Calculated properties

## rock-salt TaC (space group Fm-3m)
r²SCAN+rVV10 results
mean atomic volume: 11.1 Å³/atom
experimental value: volume 11.04 Å³/atom (diffraction)

## Eu₉O₆N₂Cl₂ (space group R3̄m)
PBE results
mean atomic volume: 18.6 Å³/atom